Simulation summary

Within PET-OMat-S (machine-learned potential), WNiSi4 (space group C2/m) (remark: without LO-TO splitting) is found to have a top zone-centre optical mode of 398 cm⁻¹. potassium hexafluorotitanate (space group P-3m1, no. 164) was studied in PBEsol (remark: without LO-TO splitting), where its top zone-centre optical mode equals 591 cm⁻¹. Measurements on it find a highest zone-centre phonon of 614 cm⁻¹ (trigonal, powder, Raman and INS). AlRuLa2O6 (space group P4/mmm, no. 123) was studied in SevenNet-0 (machine-learned potential) (remark: without LO-TO splitting), where its top zone-centre optical mode equals 708 cm⁻¹. Within r²SCAN, Hg4SSeTe2 (space group P-42m) (remark: without LO-TO splitting) is found to have a top zone-centre optical mode of 221 cm⁻¹. Within PBEsol, ordered Cd0.25Hg0.75Te (space group P-4m2, no. 115) (+1.5% shear strain between [100] and [001]) (remark: without LO-TO splitting) is found to have a top zone-centre optical mode of 145 cm⁻¹. Within MACE-MPA-0 (machine-learned potential), Nb3TaC3Si (space group P3m1) (remark: without LO-TO splitting) is found to have a top zone-centre optical mode of 605 cm⁻¹. Within rigid-ion Morse (force field), ordered Sn0.5Si0.5O2 (space group Cmmm, no. 65) (+1.6% biaxial strain in the (001) plane) (remark: without LO-TO splitting) is found to have a top zone-centre optical mode of 905 cm⁻¹. Within Stillinger-Weber (force field), Zn3CdSSe3 (space group R3m, no. 160) (remark: without LO-TO splitting) is found to have a top zone-centre optical mode of 417 cm⁻¹. Hg7S5Se2 (space group R3m, no. 160) was studied in PET-OMat-S+D3(BJ) (machine-learned potential) (remark: without LO-TO splitting), where its top zone-centre optical mode equals 278 cm⁻¹. Ca2AuAs (space group Fm-3m) was studied in CHGNet 0.3.0 (machine-learned potential) (remark: without LO-TO splitting), where its top zone-centre optical mode equals 141 cm⁻¹. Within GFN1-xTB (tight binding), boron nitride (space group Fmm2, no. 42) (-1.2% biaxial strain in the (010) plane) (remark: without LO-TO splitting) is found to have a top zone-centre optical mode of 1329 cm⁻¹. Measurements on unstrained BN (hexagonal, AA' stacking, P63/mmc) find a highest zone-centre phonon of 1366 cm⁻¹ (Raman spectroscopy). Within PET-OMat-S (machine-learned potential), MgHfCs2Br6 (space group P-3m1, no. 164) (remark: without LO-TO splitting) is found to have a top zone-centre optical mode of 248 cm⁻¹.